Within PET-OMat-S (machine-learned potential), NaCaAsO4 in No. 62 (+3% biaxial strain in the (001) plane) is found to have an energy difference ΔE with respect to the unstrained lattice of 8.901 meV atom⁻¹ and an average in-plane normal stress (+ tensile, − compressive) of 3.077 GPa.
Within PBE, Ga2AlP3 in No. 156 is found to have a bulk modulus B of 79 GPa.
Within RPBE, TiIr3O8 in No. 65 (+1% uniaxial strain along [001]) is found to have a calculated bandgap energy of 0.0 eV.
MnFe3 in No. 10 was studied in PBEsol, where its DOS within ~0.2 eV of E_F equals 1.081 states/eV per atom, its mean magnitude of the group velocity on the Fermi surface equals 2.655 10⁵ m/s, its spin polarization near the Fermi level equals 41.88 % and its largest atomic spin magnetic moment equals 2.088 μ_B.
V3Co3SnGeSi2 in No. 6 (on the lattice of Mo3Co3SnGeSi2) was studied in LDA, where its magnetization M equals 0.0 Bohr magnetons per atom.
Within HSE06@PBE, RbLaS2 in No. 166 (+2% biaxial strain in the (0001) plane) is found to have a calculated bandgap energy of 3.6 eV. Experimentally, RbLaS2 (R-3m) has a band gap of 3.84 eV (doped, band edge in photoluminescence excitation).
Within r²SCAN, Hf2ZrTi2N5 in No. 44 (+1.6% biaxial strain in the (100) plane) is found to have a volume per atom of 11 A^3/atom.
Within PBE, Cd2SeTe in P3m1 (remark: doubtful: the gap is so narrow that the bands may be crossed or inverted) is found to have a calculated bandgap energy of 0.1 eV.
TaW in Cmmm (-1.5% uniaxial strain along [010]) was studied in PBEsol, where its volume per atom equals 16 A^3/atom.
Within PBE, Li2TiMoO6 in R3 (-1.5% biaxial strain in the (11-20) plane) is found to have a hole eff. mass (directional harmonic avg.) of 2.080 m_0, an energy difference ΔE with respect to the unstrained lattice of 3.262 meV atom⁻¹ and an average in-plane normal stress (+ tensile, − compressive) of -3.306 GPa.
Within SevenNet-0 (machine-learned potential), V4AlSe8 in No. 216 is found to have a volume per atom of 21 A^3/atom.
Within PET-OMat-S (machine-learned potential), PtIr3Si4 in No. 99 is found to have an E_form of -0.5 eV atom⁻¹.
Within r²SCAN, HfNb2TiO8 in No. 6 (-1.2% uniaxial strain along [100]) is found to have a cell parameter a of 4.741 Å, a unit-cell parameter b of 3.044 Å, a length of lattice vector c of 9.660 Å, a ρ_calc of 6.434 g/cc, an average nearest-neighbour interatomic distance of 1.992 Å and a d_min(Ti–first shell) of 1.947 Å.
ordered Sc0.5Al0.5N in No. 156 was studied in PBE, where its wavenumber of the lowest-lying optical phonon at the Brillouin zone centre (negative if imaginary) equals 201.7 cm^-1 and its mean clamped-ion dielectric constant equals 5.878.
Within PBEsol, LiScF4 in No. 166 (remark: doubtful) is found to have a m_e* of 7.89 m_0.
Within PBE, NiCoIn in P63/mmc (at 8 GPa) is found to have a volume per atom of 13 A^3/atom.
Ca2ZrTiO6 in No. 99 was studied in rigid-ion Morse (force field) (remark: without LO-TO splitting), where its highest phonon wavenumber at q = 0 (without LO–TO splitting) equals 1016 cm^-1.
Within PBEsol, Co2FeGa in No. 225 is found to have a stiffness matrix element C12 of 180.8 GPa, a stiffness matrix element C44 of 148.0 GPa, a largest atomic spin magnetic moment of 2.721 μ_B, a Hill-averaged Poisson ratio of 0.303, an isotropic aggregate V_P of 6.186 km/s and a S-wave velocity of the polycrystalline material of 3.286 km/s.
Mn3PdN antiperovskite (spins alternating (111) planes) was studied in PBE (remark: doubtful), where its DOS within ~0.4 eV of E_F equals 1.224 states/eV per atom, its largest atomic spin magnetic moment equals 2.613 μ_B and its spin polarization near the Fermi level equals 2.14 %.
Within SevenNet-0 (machine-learned potential), FePd in No. 221 (remark: not the ground state) is found to have an E_form of 0.0 eV atom⁻¹.
Within rev-vdW-DF2, NbGaC2 in No. 164 (on the lattice of NbSiC2) is found to have a DOS within ~0.2 eV of E_F of 0.193 states/eV per atom.
Within PBEsol, Mn2CoCuSb2 in No. 160 is found to have a DOS within ~0.2 eV of E_F of 0.284 states/eV per atom, a spin polarization near the Fermi level of 96.90 % and a largest atomic spin magnetic moment of 3.718 μ_B.
Within r²SCAN, MgCd2Hg3S6 in No. 156 is found to have a volume per atom of 25 A^3/atom.
Au3AlGa2S3Se3 in Cm was studied in r2SCAN+D3(BJ), where its mean distance d_avg of the 4 nearest atoms from the Au site equals 2.657 Å.